D022 vanadium trialuminide (I4/mmm) | DFT (PBEsol) | ΔEf -0.3 eV/atom; vs experiment: formation enthalpy = -0.288 eV per atom (at 298 K, by calorimetry)
IrCaSi3 (I4mm) | DFT (PBEsol) | ΔEf -0.7 eV/atom
Al2AsSb (P-4m2) | PET-OMat-S (machine-learned potential) | ΔEf -0.3 eV/atom
WSiC2 (P-4m2) | DFT (PBEsol) | ΔEf 0.3 eV/atom
AlTi3Ge (Pm-3m) | DFT (PBEsol) | ΔEf 0.3 eV/atom
Al4As3P (P-43m) | WC (remark: doubtful: it includes the strain energy of another functional's geometry) | ΔEf -0.5 eV/atom
LiI (P63mc) | PBEsol+SOC (remark: doubtful: it includes the strain energy of another functional's geometry) | ΔEf -1.4 eV/atom; vs experiment: LiI (cubic, Fm-3m): formation enthalpy = -271 kJ/mol
Al2CuNi (P-6m2) | DFT (PBEsol) | ΔEf -0.3 eV/atom
B1 zinc monoselenide | DFT (PBEsol) | ΔEf -0.4 eV/atom; vs experiment: ZnSe (α, F-43m): formation enthalpy = -164.5 kJ/mol (298.15 K, vapour pressure)
Al2WHf3C2 (P3m1) | DFT (PBE) | ΔEf -0.6 eV/atom
Ag3LaB2 (P6/mmm) | PET-MAD-S 1.6 (machine-learned potential) | ΔEf 0.4 eV/atom
Al2RuTa (I-4m2) | SevenNet-0 (machine-learned potential) | ΔEf -0.5 eV/atom
Nb2TiN3 (P-6m2) | DFT (PBEsol) | ΔEf -1.4 eV/atom
WVTa2C2 (P3m1) | revPBE | ΔEf -0.5 eV/atom
Al4As3Sb (I-42m) | MS2 (remark: doubtful: it includes the strain energy of another functional's geometry) | ΔEf -0.5 eV/atom
LuYP2O8 (I-4m2) | DFT (PBE) | ΔEf -3.0 eV/atom